Computed values

Compound, Symmetry, Case, expt., Theory, Remark, Result
Au2 Cl6 Sn1 Sr1, "R-3, #148", -, -, r²SCAN, doubtful: two programs disagree under PBEsol, length of lattice vector a 7.189 Å; lattice parameter c 19.50 Å
Cu1 O3 Ta1, "C2/m, #12", -, -, r²SCAN, -, length of lattice vector a 9.524 Å; lattice constant b 8.534 Å; lattice parameter c 6.763 Å; density 7.069 g/cm3; avg. NN distance r_NN 1.845 Å; interaxial angle β in the conventional cell 90.19 °
Al4 As3 In2 P3, "P3m1, #156", (0001) plane strained biaxially by -1%, -, HSE, -, length of lattice vector a 4.001 Å; lattice parameter c 19.96 Å; density 3.933 g/cm3; avg. NN distance r_NN 2.428 Å; shortest Al nearest-neighbour distance 2.356 Å; longest Al bond length in the first coordination shell 2.458 Å
HRhS2, Pmn21, -2% biaxial strain in the (010) plane, -, HSE06+D3, -, length of lattice vector a 3.455 Å; lattice constant b 7.992 Å; lattice parameter c 4.497 Å; density 4.494 g/cm3; avg. NN distance r_NN 1.822 Å; shortest Rh nearest-neighbour distance 2.303 Å
Sr2CN2F2, P-3m1, +1% uniaxial strain along [1-100], -, HSE, -, length of lattice vector a 4.071 Å; lattice parameter c 8.337 Å; density 3.537 g/cm3; avg. NN distance r_NN 1.956 Å; shortest Sr nearest-neighbour distance 2.504 Å; longest Sr bond length in the first coordination shell 2.661 Å
As2 Mo1, "C2/m, #12", under uniaxial strain of +1.5% in the [001] direction, "As2 Mo1 (C2/m): a = 9.064, b = 3.295, c = 7.715 Å (on the paper's own axes)", r²SCAN, -, length of lattice vector a 9.075 Å; lattice constant b 3.312 Å; lattice parameter c 7.854 Å; density 7.971 g/cm3; avg. NN distance r_NN 2.540 Å; shortest Mo nearest-neighbour distance 2.579 Å
Ba1 O6 Pb1 W1, "P312, #149", at 2 GPa, -, r²SCAN, -, length of lattice vector a 5.521 Å; lattice parameter c 5.470 Å; density 7.179 g/cm3; avg. NN distance r_NN 2.038 Å; shortest O nearest-neighbour distance 1.926 Å; longest O bond length in the first coordination shell 2.159 Å
TiCr2SiC4, P3m1, -, -, r²SCAN, -, length of lattice vector a 3.207 Å; lattice parameter c 9.777 Å; density 4.348 g/cm3; avg. NN distance r_NN 1.907 Å
Li2 Na1 Rh3 Sn3 Zr3, "Imm2, #44", at 9 GPa, -, HSE, -, length of lattice vector a 4.486 Å; lattice constant b 13.46 Å; lattice parameter c 6.354 Å; density 8.446 g/cm3; avg. NN distance r_NN 2.720 Å; shortest Na nearest-neighbour distance 2.763 Å
Al1 Ga1 Pb1 Se4, "P4/nbm, #125", -, -, HSE, -, length of lattice vector a 7.724 Å; lattice parameter c 6.238 Å; density 5.530 g/cm3; avg. NN distance r_NN 2.522 Å; average bond length from Pb to its 8 closest atoms 3.252 Å
C1 Si6 Sn1, "P-42m, #111", (001) plane strained biaxially by +1.2%, -, r²SCAN, -, length of lattice vector a 5.405 Å; lattice parameter c 5.180 Å; density 3.284 g/cm3; avg. NN distance r_NN 2.176 Å; shortest Sn nearest-neighbour distance 2.507 Å; longest Sn bond length in the first coordination shell 2.507 Å
Lu2Si2O7, C2/m, at 12 GPa, "Lu2Si2O7 (C2/m): a = 6.762, b = 8.835, c = 4.711 Å (293 K, X-ray diffraction, on the paper's own axes); Lu2Si2O7 (thortveitite type, monoclinic, C2/m) at ambient pressure: density 6.23 g/cm³", r²SCAN, -, length of lattice vector a 6.679 Å; lattice constant b 8.467 Å; lattice parameter c 4.621 Å; density 6.705 g/cm3; avg. NN distance r_NN 1.704 Å; shortest O nearest-neighbour distance 1.597 Å
Hf1 Nb1 O4, "I-4m2, #119", at 12 GPa, -, r²SCAN, -, length of lattice vector a 3.970 Å; lattice parameter c 9.666 Å; density 7.312 g/cm3; avg. NN distance r_NN 2.015 Å; shortest Hf nearest-neighbour distance 2.021 Å; longest Hf bond length in the first coordination shell 2.104 Å
Ag1 S1 Se1 Y1, "P3m1, #156", (0001) plane strained biaxially by +0.5%, -, r²SCAN, -, length of lattice vector a 4.124 Å; lattice parameter c 20.30 Å; density 5.127 g/cm3; avg. NN distance r_NN 2.637 Å; shortest Se nearest-neighbour distance 2.571 Å; longest Se bond length in the first coordination shell 2.908 Å
Ag1 Cu2 Ir1, "P4/mmm, #123", -, -, r²SCAN, -, length of lattice vector a 2.723 Å; lattice parameter c 7.367 Å; density 12.99 g/cm3; avg. NN distance r_NN 2.634 Å; shortest Cu nearest-neighbour distance 2.604 Å; longest Cu bond length in the first coordination shell 2.726 Å
double perovskite NaLa2TaO6, -, -, -, HSE, -, length of lattice vector a 5.684 Å; lattice constant b 5.972 Å; lattice parameter c 9.903 Å; density 6.894 g/cm3; avg. NN distance r_NN 2.096 Å; interaxial angle β in the conventional cell 124.1 °
C2 N1 Ti3, "P-3m1, #164", under uniaxial strain of +0.8% in the [1-100] direction, -, r²SCAN, -, length of lattice vector a 3.053 Å; lattice parameter c 7.440 Å; density 5.047 g/cm3; avg. NN distance r_NN 2.134 Å; shortest N nearest-neighbour distance 2.160 Å; longest N bond length in the first coordination shell 2.175 Å
O16 Se3 Te5, "Pm, #6", -, -, r2SCAN+D3(BJ), doubtful, length of lattice vector a 8.175 Å
rock-salt ZrN, -, under uniaxial strain of -3% in the [111] direction, "unstrained ZrN (NaCl type, Fm-3m): a = 4.56 Å; unstrained ZrN (rocksalt, Fm-3m): density 7.3 g/cm³ (X-ray density)", r²SCAN, -, length of lattice vector a 4.568 Å; density 7.339 g/cm3; avg. NN distance r_NN 2.284 Å; shortest Zr nearest-neighbour distance 2.284 Å; longest Zr bond length in the first coordination shell 2.284 Å; strain averaged over the two transverse directions 0.897 %
Al4 As3 P1, "P-4m2, #115", (001) plane strained biaxially by +3%, -, r²SCAN, -, length of lattice vector a 4.097 Å; lattice parameter c 10.91 Å; density 3.298 g/cm3; avg. NN distance r_NN 2.454 Å; shortest As nearest-neighbour distance 2.473 Å; longest As bond length in the first coordination shell 2.476 Å
GeSi9, R3m, -, -, r²SCAN, -, length of lattice vector a 3.865 Å; lattice parameter c 47.29 Å; density 2.650 g/cm3; avg. NN distance r_NN 2.359 Å
BaTi2As2O, P4/mmm, -, "a = 4.046, c = 7.272 Å (powder)", GGA-PBEsol, -, length of lattice vector a 4.002 Å; lattice parameter c 7.219 Å; density 5.730 g/cm3; avg. NN distance r_NN 2.453 Å; average bond length from Ti to its 2 closest atoms 2.001 Å
B2 Ga1 In1 N4, "I-42m, #121", (110) plane strained biaxially by +1.6%, -, r²SCAN, -, length of lattice vector a 4.104 Å; lattice parameter c 8.976 Å; density 5.760 g/cm3; avg. NN distance r_NN 1.759 Å; shortest Ga nearest-neighbour distance 1.952 Å; longest Ga bond length in the first coordination shell 1.967 Å
K2Ag2SeTe, P-6m2, -, -, r²SCAN, -, length of lattice vector a 4.678 Å; density 4.690 g/cm3; avg. NN distance r_NN 2.970 Å
Ga3 La1 Ni1, "I-4m2, #119", -, -, r²SCAN, -, length of lattice vector a 4.229 Å; lattice parameter c 10.40 Å; density 7.263 g/cm3; avg. NN distance r_NN 2.644 Å
Al4AsS3, I4/mmm, +3.6% uniaxial strain along [001], -, r²SCAN, -, length of lattice vector a 5.132 Å; lattice parameter c 10.71 Å; density 3.285 g/cm3; avg. NN distance r_NN 2.566 Å; shortest S nearest-neighbour distance 2.566 Å; longest S bond length in the first coordination shell 2.711 Å
Al2 P1 Sb1, "P3m1, #156", (0001) plane strained biaxially by +3%, -, r²SCAN, -, length of lattice vector a 4.224 Å; lattice parameter c 6.708 Å; density 3.311 g/cm3; avg. NN distance r_NN 2.482 Å; shortest Sb nearest-neighbour distance 2.634 Å; longest Sb bond length in the first coordination shell 2.676 Å
Li3UO4, I4/mmm, -, -, GGA-PBEsol, -, length of lattice vector a 4.442 Å; lattice parameter c 8.377 Å; density 6.486 g/cm3; avg. NN distance r_NN 2.071 Å
delta-NbNi3, -, under uniaxial strain of -1% in the [010] direction, "NbNi3 (Pmmn): a = 4.25, b = 5.11, c = 4.54 Å (diffraction, on the paper's own axes)", r²SCAN, -, length of lattice vector a 4.224 Å; lattice constant b 5.014 Å; lattice parameter c 4.527 Å; density 9.317 g/cm3; avg. NN distance r_NN 2.495 Å; shortest Ni nearest-neighbour distance 2.489 Å
InPO4, Cmmm, -, InPO4 (Cmcm): density 4.9 g/cm³, HSE, -, length of lattice vector a 6.241 Å; lattice constant b 6.663 Å; lattice parameter c 2.851 Å; density 5.877 g/cm3; avg. NN distance r_NN 1.762 Å; shortest P nearest-neighbour distance 1.624 Å
Ge1 Si3, "P2/m, #10", -, -, r²SCAN, -, length of lattice vector a 6.398 Å; lattice constant b 3.870 Å; lattice parameter c 6.697 Å; density 3.143 g/cm3; avg. NN distance r_NN 2.361 Å; interaxial angle β in the conventional cell 90.01 °
rhombohedral BaTiO3, -, (11-20) plane strained biaxially by -1.6%, "unstrained BaTiO3 (R3m): a = 5.657, c = 6.957 Å (diffraction); unstrained BaTiO3 (tetragonal, P4mm): density 5.9988 g/cm³ (single crystal, 298 K)", r²SCAN, -, length of lattice vector a 5.622 Å; lattice parameter c 6.882 Å; density 6.096 g/cm3; avg. NN distance r_NN 2.054 Å; shortest Ti nearest-neighbour distance 1.875 Å; longest Ti bond length in the first coordination shell 2.136 Å